* B20 PdGa: DFT (LDA) formation enthalpy -0.70 eV atom⁻¹ [experiment: formation enthalpy -143.2 kJ/mol (powder, direct synthesis calorimetry)]
* KH<sub>4</sub>ClF<sub>4</sub> in P2, #3: r²SCAN+rVV10 E<sub>compound</sub> − E<sub>competing</sub> phases 22 meV/atom
* AlBrCl<sub>4</sub> in P2/c, #13: rev-vdW-DF2 total magnetic moment per atom 0.00 μB per atom
* α-phosphorus(V) nitride in C2/c, #15: DFT-r2SCAN total magnetic moment per atom 0.00 μB per atom